{"formula": "Re2P", "sg": "Pnma", "experiment": "bulk modulus = 304 GPa (powder)", "xc": "PET-OMAD, Reuss's bound at 300 K, on a structure that the potential relaxed and DFT didn't", "K_0 [GPa]": 281}
{"formula": "lawrencite (ferrous chloride)", "sg": "#166", "experiment": "ordered moment = 4.5 μB (rhombohedral, for Fe, neutron diffraction)", "xc": "r2SCAN+U+rVV10", "Fe spin moment [μ_B]": 3.62}
{"formula": "Ba5In4Te4S7", "sg": "#44", "experiment": "band gap = 2.13 eV (optical absorption edge)", "xc": "B3LYP", "theoretical electronic band gap [eV]": 2.30}
{"formula": "3R-copper gallium oxide", "experiment": "volume = 11.32 Å³/atom (diffraction)", "xc": "LAK", "volume [Å³ per atom]": 11.4}